lithium calcium germanate (I4̄2m, #121) (+4.5% biaxial strain in the (001) plane, other dimensions held) was studied in HSEsol, where its computed direct band gap equals 5.576 eV. Within DFT-LDA, ordered In₀.₅Al₀.₅N (R3m, #160) is found to have a computed direct band gap of 0.982 eV. In the lab, In0.5Al0.5N (alloy, wurtzite, P63mc) shows an optical gap of 2.56 eV (film, sputtered on sapphire, degenerate n-type 10^20-10^21 cm-3, Burstein-Moss shifted). Within PBE0, Nowotny–Juza lithium zinc phosphide (-1.5% uniaxial strain along [001]) is found to have a computed direct band gap of 3.113 eV. Within GW (G0W0 from LDA), rock-salt SrSe (Fm-3m) is found to have a computed direct band gap of 3.954 eV. As measured, it has a smallest direct gap of 4.47 eV (single crystal, optical spectra). Within r2SCAN meta-GGA, A-type Y2O3 (P-3m1) is found to have a computed direct band gap of 5.308 eV. In experiments on Y2O3 (Ia-3), the band gap is 5.6 eV (approximate). ordered Sc₀.₅Ga₀.₅N (R3m, #160) (on the lattice of ScInN2) was studied in DFT (PBEsol), where its computed direct band gap equals 1.443 eV. Within GW (G0W0 from PBE), tetragonal lead(II) titanate (P4mm, #99) is found to have a computed direct band gap of 4.005 eV. TiGe (P6₃mc, #186) (on the lattice of SnGe) was studied in r2SCAN meta-GGA, where its computed direct band gap equals 0.806 eV. rock-salt BaSe (Fm-3m) (-1% uniaxial strain along [111]) was studied in WC, where its computed direct band gap equals 2.018 eV. Experiment gives unstrained BaSe (NaCl structure, Fm-3m) a smallest direct gap of 3.66 eV (2 K, at X). ordered Si₀.₅Ge₀.₅O₂ (Cmmm, #65) was studied in HSE06 hybrid DFT, where its computed direct band gap equals 5.208 eV. Within HSE06@PBE, rock-salt RbBr (Fm-3m) (at 3 GPa) is found to have a computed direct band gap of 5.876 eV. Experimentally, RbBr (rocksalt, Fm-3m) at ambient pressure has a band gap of 7.4 eV. Within HSE06@PBE, zinc monoxide (at 12 GPa) is found to have a computed direct band gap of 2.759 eV. In the lab, ZnO (P63mc) at ambient pressure shows a band gap of 3.3 eV (298 K).